Calculated properties

Q: What does DFT-PBE give for In4Sb3P in P-43m (remark: doubtful)?
A: The arithmetic mean of the Voigt and Reuss shear moduli is 15.18 GPa, the Hill-averaged Young's modulus is 40.52 GPa, the maximum zone-centre vibrational frequency of the computational cell is 253.9 cm^-1, the Poisson's ratio (Voigt–Reuss–Hill average) is 0.335, the estimated Vickers hardness (empirical correlation) is 2.292 GPa and the longitudinal sound speed in the polycrystalline material is 3.409 km s⁻¹.

Experimentally, AlN (P63mc) has an electron affinity of 1.9 eV.
Q: What does HSE06@PBE give for a (11-20)-oriented surface of AlN (aluminium nitride) (d_slab = 6.3 Å)?
A: The conduction band minimum below the vacuum level is 2.74 eV.

Q: What does DFT-PBEsol give for a neutral missing Hf atom in HfNbCN in P-6m2 (32-atom cell, chemical potentials of the pure elements)?
A: The formation enthalpy is 5.37 eV.

Task: estimate the DFT-PBEsol result for a (110) film of HfNiSi (about 10 Å thick (on the ordered crystal's own axes), with Sc for the outermost Hf).
Answer: density of states within about 0.2 eV of the Fermi energy 0.564 states/eV per atom

Q: What does DFT-PBE give for Sn-site Ga (next to 6 Se) in a sheet of Sn2Se3S (site fraction 1/12)?
A: The energy of substitution is 0.68 eV.

Q: What does DFT-PBEsol give for intermetallic WMo5 in P2/m?
A: The density of states within about 0.4 eV of the Fermi energy is 0.610 states/eV per atom.

Task: estimate the DFT (r2SCAN) result for a CoPtGeSi(010) slab in Pmc21 (d_slab = 6.0 Å) (remark: doubtful: it includes the strain energy of another functional's geometry).
Answer: surface energy σ 1.93 J/m2

Task: estimate the PET-MAD-S 1.6 (machine-learned potential) result for Na3Ag2Cl5 (sodium silver chloride) in R-3m.
Answer: volume per atom 21.9 A^3/atom

Q: What does GLLB-SC give for Si-site Ti (site 1 of 2) in HfZrSi2O8 in I-4m2 (site fraction 1/6)?
A: The calculated widest gap in the density of states around EF is 6.843 eV and the calculated E_gap (HOMO-LUMO) is 6.843 eV.

Q: What does SevenNet-0 (machine-learned potential) give for MoCrC2 (molybdenum chromium carbide) in P-3m1?
A: The volume per atom is 9.7 A^3/atom.

Task: estimate the rSCAN result for a 2D slab of Cu2WS2Se2 in Fmm2 (1L nanosheet) (remark: doubtful: it includes the strain energy of another functional's geometry).
Answer: enthalpy of formation -0.46 eV/atom

Q: What does EAM (force field) give for the neutral Ag self-interstitial in hcp metallic silver (36-atom cell, chemical potentials of the pure elements)?
A: The formation enthalpy is 3.45 eV.

Task: estimate the rev-vdW-DF2 result for Re-site Mo in intermetallic ReRu3 in P63/mmc (site fraction 1/6).
Answer: density of states within about 0.4 eV of the Fermi energy 0.757 states/eV per atom

Q: What does DFT-PBE give for a (100)-oriented surface of PtNiSi2 (platinum nickel silicide) in Pmn21 (d_slab = 5.3 Å)?
A: The work function Φ is 4.68 eV.

Q: What does DFT (r2SCAN) give for a neutral Sb-on-Ru antisite defect in marcasite-type ruthenium diantimonide (+0.8% biaxial (001) strain, 24-atom supercell, Ru-rich conditions) (remark: doubtful: it includes the strain energy of another functional's geometry)?
A: The formation enthalpy is 3.79 eV.

Q: What does MACE-MPA-0 (machine-learned potential) give for a (100)-oriented surface of Ni2B (dinickel boride) in I4/mcm (d_slab = 7.5 Å)?
A: The surface energy σ is 3.36 J/m2.

Q: What does HSE06@PBE give for GaAl2As3 in P3m1?
A: The calculated widest gap in the density of states around EF is 1.661 eV and the calculated E_gap (HOMO-LUMO) is 1.661 eV.

Task: estimate the HSEsol result for the neutral O self-interstitial in VNbO4 (vanadium niobium oxide) in Imm2 (supercell of 24 atoms).
Answer: total magnetic moment per cell 6 μB and maximum spin magnetic moment on a single atom 1.255 μB

Task: estimate the PET-OMAD-S (machine-learned potential) result for Sn3Si in P-4m2.
Answer: incompressibility 47 GPa

Task: estimate the PBEsol+D3(BJ) result for a neutral H interstitial in SnSi4C5 in P3m1 (40-atom cell, from the pure elements) (remark: doubtful: it includes the strain energy of another functional's geometry).
Answer: formation enthalpy 1.57 eV

Q: What does DFT (LDA) give for Se-site P in ZrSn2S5Se in P3m1 (site fraction 1/4) (remark: doubtful: the moment doesn't fit the electron count, so bands are partly filled on this k-mesh)?
A: The total magnetic moment per cell is 0.778 μB and the maximum spin magnetic moment on a single atom is 0.303 μB.

Experiment gives bulk PbWO4 (I41/a) a band gap of 4.7 eV (thermoluminescence and photocurrent).
Q: What does HSE06@PBE give for the (001) surface of scheelite-type PbWO4 in I41/a (5.8 Å film) (remark: doubtful: the step to a band edge, which was taken from another method's bands, may not hold here)?
A: The calculated lowest direct bandgap is 4.094 eV.

Task: estimate the DFT-PBE result for a (10-11) film of CaZn2Sb2 (about 14 Å thick, with Cd for the outermost Zn).
Answer: nearest-neighbor distance averaged over all atoms 2.789 Å, out-of-plane distance between the outermost atoms 11.52 Å and distance from a substituted site to the nearest host atom in the film 2.735 Å

Task: estimate the DFT (r2SCAN) result for a ZrOSe(100) slab in P4/nmm (d_slab = 5.5 Å).
Answer: calculated energy band gap 1.15 eV